Calculated properties

Measurements on Mg0.25Zn0.75O (alloy, wurtzite, P63mc) find a band gap of 3.8 eV (film, 300 K, optical absorption). With GGA-PBEsol, we obtain for MgO4Zn3 in I-42m (+1.5% biaxial strain in the (001) plane, other dimensions held) a calculated energy gap of 1.11 eV.

Calculations on AuGaSSe in Cm with PBE+D3(BJ) yield a calculated energy gap of 0.00 eV.

As measured, unstrained CoTi (Pm-3m) has a band gap of 0 eV (a metal, no gap). With LDA, we obtain for CoTi in Pm-3m (+1.5% biaxial strain in the (001) plane, other dimensions held) a calculated energy gap of 0.00 eV.

Calculations on L12 AuPd3 with LDA yield a calculated energy gap of 0.00 eV.

With optB88-vdW, we obtain for Ga4SSe3 in P3m1 a calculated energy gap of 0.66 eV.

Calculations on Ti2Mo2S3Se5 in P3m1 (on the lattice of W2Mo2S3Se5) with HSE yield a calculated energy gap of 0.00 eV.

Calculations on ClK3Mo2O7 in P6_3/mmc with GGA-PBEsol yield a calculated energy gap of 3.32 eV.

Experimentally, InAs0.6Sb0.4 (random alloy without CuPt ordering, F-43m) has a band gap of 0.12 eV (film, 13 K, photoluminescence). Calculations on In5As3Sb2 in I-4m2 (-2.4% biaxial strain in the (001) plane, other dimensions held) with GGA-PBEsol yield a calculated energy gap of 0.00 eV.

Calculations on ZrTi3Si2Ge2 in Pm (-1.5% biaxial strain in the (001) plane) with revPBE yield a calculated energy gap of 0.00 eV.

When SrTiO3 (Pm-3m) is measured, the band gap is 3.2 eV (bulk). With PBE0, we obtain for cubic SrTiO3 in Pm-3m a calculated energy gap of 4.01 eV.

With rev-vdW-DF2, we obtain for GeS4SbSc in R3m a calculated energy gap of 0.25 eV.

Calculations on S2Se2TiZr in P3m1 (-1% biaxial strain in the (0001) plane) with HSE (remark: doubtful: the step to a band edge, which was taken from another method's bands, may not hold here) yield a calculated energy gap of 0.32 eV.

Calculations on HfO3Zn in R32 (+1.5% uniaxial strain along [0001]) with HSE yield a calculated energy gap of 5.21 eV.

With LDA, we obtain for AgBaBi in P6_3/mmc (at 0.5 GPa) a calculated energy gap of 0.00 eV.

With r²SCAN, we obtain for a free-standing 2D crystal of MoS2Se2Ti a calculated energy gap of 0.00 eV.

Calculations on Mo2S3Te5W2 in Pm with HSE (remark: doubtful: the step to a band edge, which was taken from another method's bands, may not hold here) yield a calculated energy gap of 0.63 eV.

Calculations on Pb2ZrTiO6 (PZT 50/50) in P4mm (-1.2% biaxial strain in the (110) plane) with GGA-PBE yield a calculated energy gap of 2.29 eV.

Calculations on GaO6Sc3 in R3 (-0.5% biaxial strain in the (0001) plane) with GW (G0W0@PBE) yield a calculated energy gap of 6.53 eV.

With LDA, we obtain for SbTiNbO6 in P-1 (-0.5% biaxial strain in the (001) plane) a calculated energy gap of 2.25 eV.

Calculations on La3Si2 in P4/mbm (at 1 GPa) with optB86b-vdW yield a calculated energy gap of 0.00 eV.

When unstrained CsPbCl2Br (alloy, Pnma) is measured, the band gap is 2.88 eV. With revPBE+D3(BJ), we obtain for CsPbCl2Br in P4/mmm (+2.4% biaxial strain in the (100) plane) a calculated energy gap of 2.00 eV.

With GGA-PBE, we obtain for Mg4SSe3 in R3m a calculated energy gap of 2.57 eV.

With PBE+SOC, we obtain for AlN3ScY in Imm2 a calculated energy gap of 0.57 eV.

With GGA-PBEsol, we obtain for Be2Zn2STe3 in Cm (+3% biaxial strain in the (001) plane, other dimensions held) a calculated energy gap of 1.18 eV.